Calculated properties

Formula & Symmetry & Case & Functional & Remark & Result & measured \\
\hline
Ca4AsSe2Cl & I4/mmm & - & PBEsol & - & lowest optical phonon at the zone centre (negative if imaginary) 84.74 cm⁻¹ & - \\
MgZrIrAl & F-43m & - & SG4 & - & lowest optical phonon at the zone centre (negative if imaginary) 152.7 cm⁻¹; mean electronic relative permittivity 18.93; long-wavelength refractive index (mean over directions) 4.351; birefringence (extraordinary less ordinary index) 0.000 & - \\
Cs3RbSe2 & P-4m2 & - & LDA & - & lowest optical phonon at the zone centre (negative if imaginary) 37.15 cm⁻¹ & - \\
Al1 O3 Ti1 & No. 148 & +1% (0001) biaxial strain & MACE-MPA-0 (machine-learned potential) & - & lowest optical phonon at the zone centre (negative if imaginary) 164.1 cm⁻¹ & - \\
foordite tin niobate & - & uniaxially strained by -2.4% along [100] & r²SCAN & - & lowest optical phonon at the zone centre (negative if imaginary) 57.28 cm⁻¹; mean electronic relative permittivity 6.256; long-wavelength refractive index (mean over directions) 2.501 & - \\
Nb1 Pt3 & No. 123 & - & optB88-vdW & - & lowest optical phonon at the zone centre (negative if imaginary) 76.10 cm⁻¹ & - \\
10H-zinc sulfide & No. 186 & -2.4% (0001) biaxial strain & r²SCAN & - & lowest optical phonon at the zone centre (negative if imaginary) 27.27 cm⁻¹; mean electronic relative permittivity 5.449; long-wavelength refractive index (mean over directions) 2.334; birefringence (extraordinary less ordinary index) 0.047 & unstrained ZnS (phase not stated): refractive index = 2.36 (at 600 nm); unstrained ZnS (sphalerite, F-43m): electronic permittivity = 5.2; unstrained ZnS (wurtzite, P63mc): size of the birefringence = 0.004 (single crystal, at 1400 nm) \\
magnesium selenate & No. 63 & - & r²SCAN & - & lowest optical phonon at the zone centre (negative if imaginary) 120.5 cm⁻¹; mean lattice thermal conductivity at 300 K 8.469 W/(m K); mean lattice thermal conductivity at 300 K with a single isotope of each element 8.595 W/(m K) & - \\
K2Rb2SSe & P4mm & - & PET-OMat-S (machine-learned potential) & - & lowest optical phonon at the zone centre (negative if imaginary) -36.04 cm⁻¹ & - \\
CsSrBiBr6 & P312 & +1.6% biaxial strain in the (11-20) plane & r²SCAN & - & lowest optical phonon at the zone centre (negative if imaginary) 16.37 cm⁻¹; mean electronic relative permittivity 2.860; long-wavelength refractive index (mean over directions) 1.691 & - \\
ordered In$_{0.75}$Ga$_{0.25}$P$_{0.5}$Sb$_{0.5}$ & No. 12 & - & PET-OMat-S (machine-learned potential) & - & lowest optical phonon at the zone centre (negative if imaginary) -42.59 cm⁻¹ & - \\
Cu1 Mo1 Pt1 Ti1 & No. 47 & - & PBEsol & - & lowest optical phonon at the zone centre (negative if imaginary) 119.0 cm⁻¹; electron-phonon coupling constant λ 0.474; electrons' mean free path at 300 K 5.249 nm & - \\
Li3 S1 Sb1 Se3 & No. 8 & - & HSE06 & - & lowest optical phonon at the zone centre (negative if imaginary) 66.87 cm⁻¹ & - \\
Ga2 Se2 Te1 & No. 166 & -0.5% (0001) biaxial strain & rVV10 & - & lowest optical phonon at the zone centre (negative if imaginary) -44.15 cm⁻¹ & - \\
Cd1 Pb2 Se4 Sn1 & No. 6 & - & MACE-MPA-0 (machine-learned potential) & - & lowest optical phonon at the zone centre (negative if imaginary) 17.18 cm⁻¹ & - \\
stannite CZTS & - & uniaxially strained by +2.25% along [100] & PET-OMat-S (machine-learned potential) & - & lowest optical phonon at the zone centre (negative if imaginary) 72.05 cm⁻¹ & - \\
Co3 Si1 & No. 221 & +1.5% equibiaxial strain in (111), other strain components zero & HISS & - & lowest optical phonon at the zone centre (negative if imaginary) 174.8 cm⁻¹ & - \\
gallium(III) selenide & No. 109 & +1.2% (001) biaxial strain & PBEsol & - & lowest optical phonon at the zone centre (negative if imaginary) 41.32 cm⁻¹; mean electronic relative permittivity 6.166; long-wavelength refractive index (mean over directions) 2.483; birefringence (extraordinary less ordinary index) -0.109 & unstrained Ga2Se3 (F-43m): refractive index = 2.7 (Wemple-DiDomenico fit to the index from reflectance below the gap); unstrained Ga2Se3 (phase not stated): electronic permittivity = 8.9 \\
Au5 Ta1 & No. 12 & pressurized to 9 GPa & EAM (force field) & doubtful: it relaxed to a cell whose proportions differ from the given one's by over 8% & lowest optical phonon at the zone centre (negative if imaginary) 34.99 cm⁻¹ & - \\
Ca2 Cd1 O3 & No. 71 & - & r²SCAN & - & lowest optical phonon at the zone centre (negative if imaginary) -192.7 cm⁻¹; mean electronic relative permittivity 4.353; long-wavelength refractive index (mean over directions) 2.086 & - \\
NbIrAgAl & F-43m & - & r²SCAN & - & lowest optical phonon at the zone centre (negative if imaginary) 97.26 cm⁻¹ & - \\
fct iron platinum & - & - & MACE-MPA-0 (machine-learned potential) & - & lowest optical phonon at the zone centre (negative if imaginary) 146.1 cm⁻¹ & - \\
Bi1 Ca1 O3 & No. 146 & - & r2SCAN+D3(BJ)-ATM & - & lowest optical phonon at the zone centre (negative if imaginary) 98.37 cm⁻¹; mean electronic relative permittivity 4.715; long-wavelength refractive index (mean over directions) 2.171; birefringence (extraordinary less ordinary index) 0.009 & - \\
Ga2GeSe & I-42d & at 8 GPa & HSE06 & - & lowest optical phonon at the zone centre (negative if imaginary) 55.74 cm⁻¹ & - \\